{"compound": "PbCl₂", "space_group": "#225", "method": "HSE06", "calculated energy gap [eV]": 4.4, "lab value": "PbCl2 (Pnma): band gap 4.86 eV (probably a direct gap, at an unstated temperature, from optical spectra, on microcrystals embedded in NaCl)"}
{"compound": "LiRh", "space_group": "#187", "method": "r2SCAN+rVV10", "remark": "the magnetic order is undecided", "largest atomic magnetic moment [μ_B]": 0.36, "J_s [T]": 0.00, "abs(P(E_F)) [%]": 0.00, "FM stabilisation energy against the most favourable competing order [meV per magnetic atom]": -3}
{"compound": "NdDyTe₂", "space_group": "#160", "method": "r2SCAN+rVV10", "remark": "4f moments left out", "net spin moment [μ_B/atom]": 0.0}
{"compound": "rhombohedral C60 polymer (C)", "system": "B(C) center", "method": "r2SCAN+rVV10, against HSE06's band edges", "deepest defect energy level (above the VBM or below the CBM, whichever is closer) [eV]": 0.34, "acceptor charge transition level referenced to the VBM [eV]": 0.98, "defect capture barrier E_b (classical) [eV]": 2.35, "photon energy at the acceptor emission maximum [eV]": 0.89}